DFT results

crystal, symmetry, system, theory, remark, volume per atom [A^3/atom], lab value
Hg8SeTe7, Pmm2, -, Stillinger-Weber (force field), -, 33.0, -
Al2Ag5, I4/mmm, at 7.5 GPa, r²SCAN, -, 15.6, -
TaZrS2Te2, P3m1, -, rev-vdW-DF2, -, 24.2, -
PuAu5, P6/mmm, -, HSE, doubtful: the cell may not be fully relaxed, 20.9, -
CuCdGaS3, Cc, P1 order with 71% unlike pairs, r²SCAN+D3(BJ), -, 20.3, -
In4AuAg2, C2/m, -, GGA-PBEsol, -, 22.5, -
wurtz-kesterite CZSiS, -, -3% biaxial strain in the (001) plane, HSE, -, 17.8, "unstrained Cu2ZnSiS4 (Pmn21): volume 18.26 Å³/atom (296 K, diffraction)"
InPt6Co, P4/mmm, -1% biaxial strain in the (001) plane, GGA-PBEsol, not the ground state, 14.9, -